Compound & Symmetry & Case & Functional & Calculated bandgap [eV] & observed \\
\hline
Br6 Cu1 Ti1 & P1̄ & - & r2SCAN+rVV10 & 0.53 & - \\
Ba1 Be1 F4 & Pnma & - & DD-r2SCANH with spin-orbit coupling & 13.48 & - \\
Cu1 N2 Nb1 & R3̄m & - & HSE & 1.16 & optical gap 1.3 eV (optical absorption onset) \\
O2 Ru1 & P2₁/m & no spin & r2SCAN+rVV10 & 0.00 & O2 Ru1 (rutile, P42/mnm): band gap 0 eV (metallic, no gap) \\
La1 N3 W1 & C222₁ & - & HSE & 2.49 & La1 N3 W1 (R3c): band gap 1.2 eV (powder) \\
SrSiF6 & Fm-3m & - & r2SCAN0 & 10.63 & - \\
Hf2 K1 La1 S6 & C2/m & - & HSE & 2.94 & - \\
Ruddlesden-Popper Ba₄Zr₃S₁₀ & I4/mmm & - & HSE & 1.19 & - \\
Cd2SiO4 & Fddd & - & HSE & 3.21 & - \\
Ir2 S3 Si1 & P2₁ & - & HSE & 0.19 & - \\
Ca3 I8 Sn1 & R3̄m & - & HSE & 2.69 & - \\
Mg3B5C & P-62m & - & GGA-PBE & 0.00 & - \\
double perovskite Sr₂InReO₆ & - & - & HSE & 1.31 & - \\
BaMgSiO4 & P63 & - & DD-r2SCANH with spin-orbit coupling & 7.47 & - \\
F2 P2 Sn1 & Pm & - & HSE & 1.39 & - \\
Mn4 O7 Y2 & C2/m & - & r2SCAN+U & 2.68 & - \\
As1 Ca1 K1 & P4/nmm & - & HSEsol & 2.08 & - \\
B1 Li5 O4 & Pbca & - & HSE & 7.61 & - \\
Mn3 O8 Ti3 & Imm2 & - & r2SCAN+U & 0.96 & - \\
Ba2 Hg1 Se2 & P4/nmm & - & HSEsol & 0.54 & - \\
Gd1 Pb1 Pt4 & F4̄3m & - & r²SCAN & 0.00 & - \\
hexagonal BaTiS₃ & P6₃/mmc & - & r²SCAN & 0.00 & band gap 0.27 eV (lowest infrared absorption edge) \\
Ag2 Ba1 S4 Sn1 & I222 & - & HSE & 1.39 & band gap 1.77 eV (orthorhombic, single crystal) \\
Ni3 Si2 Y1 & P6/mmm & - & r²SCAN & 0.00 & - \\